DFT (PBEsol) predicts that ordered Hf₀.₅Zr₀.₅C in #166 (remark: without LO-TO splitting) has an ω_max(Γ) of 680 cm⁻¹. DFT (PBE) gives GaInAsSb in #25 (applied [100]–[010] shear of +2.25%) a computed E_gap of 0.00 eV. AM05 gives SrZnAl₂As in #156 a cell volume per atom of 22.8 Å³/atom. DFT (PBE) gives Zr₂N₂O in #139 (remark: doubtful) a reciprocal of the direction-averaged inverse hole effective mass of 0.676 mₑ. PET-OMat-S (machine-learned potential) predicts that In2SbCl in Pmn21 (-1% uniaxial strain along [010]) has a cell volume per atom of 31.1 Å³/atom. DFT (PBEsol) gives cubic lanthanum aluminum oxide (uniaxially strained by +1% along [110]) a computed E_gap of 3.32 eV. In experiments on unstrained LaAlO3 (amorphous), the band gap is 5.6 eV. GW (G₀W₀@PBEsol) predicts that B₆N₅P in #146 (ε_biax = -1.2% in the (0001) plane) has a computed E_gap of 4.71 eV. DFT (PBEsol) predicts that V2IrNiSi2 in R3m has a DOS near EF (about ±0.2 eV) of 0.832 states/eV per atom, a spin polarization P close to the Fermi level of 78.06 % and a largest local magnetic moment (spin contribution) of 0.696 μ_B. DFT (PBEsol) predicts that elemental bismuth (Bi) in #129 (external pressure of 1 GPa) has a relative volume variation of -1.940 %. SevenNet-l3i5 (machine-learned potential) predicts that ordered InP₀.₅Sb₀.₅ in #156 (uniaxially strained by +0.5% along [0001]) (remark: without LO-TO splitting) has an ω_max(Γ) of 298 cm⁻¹. rev-vdW-DF2 gives B3P2As in Imm2 a lowest q = 0 optical phonon frequency ν_opt (minus sign if imaginary) of 220.6 cm⁻¹. HSE06@PBE predicts that MgZn₂O₃ in #156 (uniaxially strained by -1% along [11̄00]) has a computed minimum vertical band gap of 3.068 eV. When MgZn2O3 (alloy, P63mc) is measured, the band gap is 3.99 eV (film, optical transmission). DFT (PBE) gives ordered Cd₀.₅Zn₀.₅S in #160 a computed E_gap of 1.37 eV. optB88-vdW predicts that TiIrCo₂ in #123 (ε_biax = +0.5% in the (110) plane) has a computed E_gap of 0.00 eV. DFT (PBE) gives Sc₃InAlN₅ in #107 (ε_biax = +1% in the (110) plane) a computed minimum vertical band gap of 0.340 eV. DFT (PBE) predicts that C₂Si in #156 (ε_biax = -3.6% in the (0001) plane) has a relative change in the (0001) interplanar spacing of 0.782 %. DFT (r2SCAN) gives Ag2ZnHgAs2S6 in P1 (remark: doubtful) a reciprocal of the direction-averaged inverse hole effective mass of 1.268 mₑ. rev-vdW-DF2 gives Sc₂Ge₂S₅ in #164 a computed E_gap of 0.97 eV. mBJ predicts that alpha-BiBO (ε_biax = +2.25% in the (100) plane) (remark: doubtful) has a reciprocal of the direction-averaged inverse hole effective mass of 1.520 mₑ. DFT (PBEsol) predicts that SnNaTeSe in #160 (external pressure of 8 GPa) has a lattice parameter a of 3.962 Å, a lattice parameter c of 20.61 Å, a density of 6.191 g/cc, an average distance from each atom to its closest neighbor of 2.812 Å and a Sn-site bond length averaged over the 6 nearest neighbours of 2.849 Å. DFT (PBE) gives GaAlO₃ in #8 (ε_biax = +0.8% in the (001) plane) a d_max from Ga to its first coordination shell of 2.123 Å and a relative change in the (001) interplanar spacing of -0.422 %. DFT (PBEsol) predicts that Si₄C₃Ge in #8 (applied [100]–[010] shear of +2.4%) has a DOS near EF (about ±0.2 eV) of 0.146 states/eV per atom. TPSS gives C15 CaAl₂ a cell volume per atom of 21.2 Å³/atom. As measured, it has a volume of 21.49 Å³/atom (diffraction). DFT (PBEsol) predicts that MnCdTe₂ in #160 (ferromagnetic (101̄0) planes stacked antiferromagnetically) has a largest local magnetic moment (spin contribution) of 4.115 μ_B and an energy difference ΔE with respect to the ferromagnetically initialised state of -101.9 meV per Mn atom. DFT (PBEsol) predicts that cubic SrHfO3 in Pm-3m has a conduction-band effective mass of 0.47 mₑ. CHGNet 0.3.0 (machine-learned potential) gives CoNi₂Si₆ in #71 a cell volume per atom of 13.1 Å³/atom. DFT (PBEsol) gives Sc₂InGaO₆ in #146 (ε_biax = -2% in the (112̄0) plane) a conduction-band effective mass of 0.46 mₑ. DFT (PBE) predicts that Ta₂Ag in #65 has a formation energy of 0.30 eV atom⁻¹. hybrid DFT (HSE06) predicts that cubic lead hafnium oxide in #221 has a computed minimum vertical band gap of 3.524 eV. Experiment gives PbHfO3 (perovskite, Pbam) a band gap of 3.4 eV (optical measurement). DFT (PBE) predicts that MnPd₂Sb in #123 (nonmagnetic calculation) has a cell volume per atom of 15.5 Å³/atom. Measurements on MnPd2Sb (Fm-3m) find a volume of 16.48 Å³/atom (diffraction). EAM (force field) gives Ag₃Al in #59 a cell volume per atom of 17.1 Å³/atom. DFT (PBE) gives WMoCSi in #25 (ε_biax = -0.5% in the (100) plane) a lattice parameter a of 2.957 Å, a lattice parameter b of 3.044 Å, a lattice parameter c of 5.743 Å, a density of 10.27 g/cc, an average distance from each atom to its closest neighbor of 2.290 Å and a smallest first-neighbour distance of molybdenum of 2.213 Å.